Simulation summary

MACE-MPA-0 (machine-learned potential) gives Ta2VMnCo2 [C2/m, monoclinic] an atomic volume of 13 Å3/atom.
HSE06 hybrid DFT predicts that ScInAl2N4 [P-4m2] has an atomic volume of 13 Å3/atom.
DFT (PBEsol) predicts that MAX-phase Zr2InN (under biaxial strain of +1% in the (11-20) plane) has an atomic volume of 17 Å3/atom.
HSE06 hybrid DFT gives Ge4Si3C [Pm] (-3.6% biaxial strain in the (100) plane) an atomic volume of 18 Å3/atom.
DFT-LDA gives Tl2O2ClI [Pmm2, orthorhombic] an atomic volume of 23 Å3/atom.
rev-vdW-DF2 predicts that 3R-TaSe2 has an atomic volume of 22 Å3/atom. In experiments on TaSe2 (P63/mmc), the volume is 21.67 Å³/atom (diffraction).
HSE06 hybrid DFT predicts that RuAsTe [P21/c, monoclinic] has an atomic volume of 19 Å3/atom.
PET-OMat-S (machine-learned potential) gives Au2Cu [I4/mmm, tetragonal] an atomic volume of 16 Å3/atom.
PET-MAD-S 1.6 (machine-learned potential) predicts that Ba2Tl2O5 [Ima2, orthorhombic] (under biaxial strain of -2.4% in the (001) plane) has an atomic volume of 18 Å3/atom. Experiment gives unstrained Ba2Tl2O5 (Pnma) a volume of 18.17 Å³/atom (diffraction).
HSE06 hybrid DFT predicts that MgSc3Cu2 [P4/mmm, tetragonal] has an atomic volume of 20 Å3/atom.
SevenNet-0 (machine-learned potential) gives Hf2Mo2C3 [I4/mmm, tetragonal] an atomic volume of 13 Å3/atom.
r2SCAN0+SOC gives BaPBiO6 [P312, trigonal] an atomic volume of 14 Å3/atom.